hybrid DFT (HSE06) gives Al2HfO5 (space group Cmcm) an enthalpy of formation of -3.25 eV per atom.
SCAN predicts that 4H-Ge (space group #194) (+2.4% biaxial strain in the (11-20) plane) has an average volume per atom of 23.8 Å³/atom. Measurements on unstrained Ge (Fd-3m) find a volume of 22.63 Å³/atom (298 K, diffraction).